formula & space group & case & method & result & experiment \\
\hline
ilmenite-type TiSnO$_{3}$ & R$\bar{3}$ & nanosheet, 1L & optPBE-vdW & E$_{vac}$ − E$_{CBM}$ 3.28 eV & - \\
MoZr$_{3}$C$_{2}$N$_{2}$(010) surface & Cm & slab thickness = 8.0 Å & TM & D(E) averaged from about 0.2 eV below to about 0.2 eV above E$_{F}$ 0.432 states/eV per atom & - \\
chalcopyrite MgSiAs$_{2}$ & I$\bar{4}$2d & substitutional Pt impurity at the Si site, substitution level 1/16 & HSE06 & computed largest energy gap near the Fermi level 0.548 eV; computed HOMO-LUMO energy gap ΔE$_{HL}$ 0.548 eV; total spin moment m$_{s}$ of the cell 2 μ_B; largest atomic spin magnetic moment 0.432 μ_B & undoped MgSiAs2 (I-42d): optical gap 1.83 eV (at an unstated temperature) \\
Ta2MoN3 & Pmc21 & neutral N vacancy (next to 2 Mo and 3 Ta), 24-atom cell & HSE06 & D(E) averaged from about 0.4 eV below to about 0.4 eV above E$_{F}$ 0.292 states/eV per atom & - \\
Zr$_{2}$Hf$_{3}$S$_{9}$Se & P3m1 & neutral Se interstitial, 45-atom supercell & r2SCAN+D3(BJ) & max. displacement of host atoms 1.089 Å & - \\
Zn3CdHgSeTe4 & Pm & - & r²SCAN & m$_{e}$* 0.07 m_e & - \\
HfPd5Al & P4/mmm & Au substituting for Pd (12-fold site), 1 in 20 & PBEsol & D(E) averaged from about 0.4 eV below to about 0.4 eV above E$_{F}$ 0.166 states/eV per atom & - \\
Fe & - & (0001) thin film, roughly 8 angstroms thick & AM05 & magnetization M 0.45 μB/atom & - \\
Nb$_{3}$Br$_{8}$ & - & neutral Br vacancy defect (site 3 of 4) in a sheet, Br-rich environment, 33 atoms per supercell & PET-OMat-S (machine-learned potential) & defect formation enthalpy ΔH$_{f}$ 2.69 eV & - \\
MgAgCu2 & I-4m2 & - & MACE-MPA-0 (machine-learned potential) & cell volume per atom 15.0 Å3/atom & - \\
Sc$_{4}$As$_{2}$SeS & P2/m & - & PBEsol & D(E) averaged from about 0.4 eV below to about 0.4 eV above E$_{F}$ 0.375 states/eV per atom & - \\
Zn$_{2}$Mg$_{5}$Sr & Immm & neutral Mg vacancy defect (10-fold site), 24-atom supercell & HSE06 & D(E) averaged from about 0.4 eV below to about 0.4 eV above E$_{F}$ 0.430 states/eV per atom & - \\
GaZn$_{2}$Ti$_{3}$(110) surface & P4/mmm & slab thickness = 5.9 Å & r²SCAN & surface formation energy 1.78 J/m^2 & - \\
Zn$_{3}$AuMg$_{2}$ & R$\bar{3}$m & substitutional Pb impurity at the Mg site, doped with 25% lead & PBEsol & D(E) averaged from about 0.4 eV below to about 0.4 eV above E$_{F}$ 0.295 states/eV per atom & - \\
Mo$_{2}$TiZrC$_{4}$ & C2/m & - & r²SCAN & lattice constant a 10.41 Å; lattice parameter b 3.104 Å; length of lattice vector c 5.469 Å; density 7.219 g/cm³; mean distance to the closest neighbouring atom 2.152 Å; cell angle beta (conventional cell) 99.56 ° & - \\
Lu2GeSiO7 & Cm & Sn substituting for Si, 1 in 4 & HSE06 & lattice constant a 6.806 Å; lattice parameter b 9.022 Å; length of lattice vector c 4.935 Å; avg. dopant–NN distance (4 neighbors) 1.925 Å; volume change per atom 2.497 % & - \\